- C3H7NO2Se (P212121): r²SCAN+D3(BJ)-ATM volume 10 Å³/atom
- tetragonal HfCdF6 (P4/mmm): r²SCAN volume 19 Å³/atom
- rhombohedral Ni3PtPd2 (R-3m): r²SCAN volume 13 Å³/atom
- rhombohedral PbMg5SSe5 (R3), on the lattice of Mg5HgSSe5: GGA-PBEsol computed smallest direct gap 2.091 eV
- cubic SmNaTl2Cl6 (Fm-3m): PBEsol+SOC net magnetic moment 0.5 μB/atom
- trigonal Pb2BO3Br (P321): HSE volume 21 Å³/atom
- monoclinic Al2Te5 (C2/c), on the lattice of In2Te5: rVV10 mean distance to the nearest neighbour 2.718 Å, mean distance from the Al site to its 4 nearest neighbours 2.720 Å
- orthorhombic PdMg2Sr (Cmcm), on the lattice of SrMg2Cu: BEEF-vdW (remark: doubtful: the k-mesh, or the interpolation on it, may be too coarse) density of states within about 0.2 eV of the Fermi level 0.639 states/eV per atom
- rhombohedral ordered In0.6Al0.4N (R-3m): WC formation energy -0.5 eV/atom
- TaMoCo6 (P-6m2): GGA-PBEsol volume 11 Å³/atom
- tetragonal AlScRb2F4Cl4 (I4/mmm): GGA-PBEsol computed smallest direct gap 4.490 eV
- B6P5Sb (Cm): GFN1-xTB (tight binding) (remark: doubtful) mean electron effective mass 0.49 m_e
- TiV3Si2C6 (P3m1), on the lattice of TiMo3Si2C6: r²SCAN+rVV10 computed band gap 0.0 eV
- orthorhombic W3Nb2Ta3 (Immm): r²SCAN lattice constant a 3.240 Å, lattice constant b 4.603 Å, lattice constant c 18.33 Å, density 15.55 g/cm³, mean distance to the nearest neighbour 2.767 Å
- orthorhombic C2H6Cl5TaTe (Cmc2_1), at 3 GPa: HSE06+D3(BJ) computed band gap 2.5 eV
- tetragonal PbGaV4 (P4/mmm), on the lattice of V4GaGe: LDA density of states within about 0.2 eV of the Fermi level 0.651 states/eV per atom
- orthorhombic Al3Zn3Ta2 (Pmmm): GGA-PBEsol formation energy -0.2 eV/atom
- Mn6ZnSnN2 (P4/mmm), +3% uniaxial strain along [100]: r²SCAN density of states within about 0.2 eV of the Fermi level 0.532 states/eV per atom, spin polarisation near the Fermi level -48.70 %, largest spin moment on one atom 3.588 μB, energy relative to the unstrained cell 5.939 meV/atom, uniaxial stress, positive in tension 4.712 GPa
- hexagonal Cu3Fe2Ge (P6_3/mmc): SevenNet-0 (machine-learned potential) volume 13 Å³/atom
- AlBi2Se4 (R-3m), on the lattice of InBi2Se4: r²SCAN+rVV10 density of states within about 0.2 eV of the Fermi level 0.537 states/eV per atom, shear modulus (Hill average) 11.62 GPa, Young's modulus (Hill average) 29.02 GPa, elastic constant C11 44.32 GPa, elastic constant C12 17.40 GPa, elastic constant C13 10.14 GPa
- hexagonal Zr3C (P6_322): r²SCAN+rVV10 volume 19 Å³/atom
- trigonal PbSb2O6 (P-31m), -1.5% biaxial strain in the (0001) plane: LDA hole mass (harmonic mean over directions) 0.626 m_e, energy relative to the unstrained cell 5.559 meV/atom, mean in-plane stress, positive in tension -4.184 GPa
- orthorhombic MnCu2AgSe4 (Ama2): OFR2 (remark: doubtful: it includes the strain energy of another functional's geometry) formation energy -0.2 eV/atom
- monoclinic Mo8Cr2Ta (C2/m), on the lattice of TaW2Mo8: GGA-PBEsol density of states within about 0.4 eV of the Fermi level 0.694 states/eV per atom
- tetragonal CuAu2Pd5 (I4/mmm): EAM (force field) volume 15 Å³/atom
- monoclinic WO3 (P2_1/c): HSE lattice constant a 7.691 Å, lattice constant b 7.486 Å, lattice constant c 10.83 Å, density 7.001 g/cm³, mean distance to the nearest neighbour 1.776 Å, β of the conventional cell 135.1 °; vs experiment: a = 7.297, b = 7.528, c = 7.68 Å (monoclinic, powder, P21/n setting, XRD Rietveld refinement, on the paper's own axes), density 7.16 g/cm³ (crystalline, approximate)
- LaAlF6 (Fm-3m), -1% uniaxial strain along [110]: r²SCAN (remark: doubtful) hole mass (harmonic mean over directions) 5.803 m_e
- triclinic C6H6AlIO2 (P-1): HSE06+D3 (remark: doubtful) mean electron effective mass 4.25 m_e
- LaSi3 (Pm-3m): r²SCAN bulk modulus 75 GPa
- monoclinic CdMgCs4Si2 (C2/m): r²SCAN volume 42 Å³/atom
- monoclinic Na2SiN2 (C2/m), on the lattice of Na2CN2: LDA hole mass (harmonic mean over directions) 1.294 m_e
- tetragonal Pd8Rh (I4/mmm), +2.25% biaxial strain in the (001) plane, other dimensions held: r²SCAN mean distance to the nearest neighbour 2.778 Å, shortest distance from Pd to its first shell of neighbours 2.775 Å, longest distance from Pd to its first shell of neighbours 2.854 Å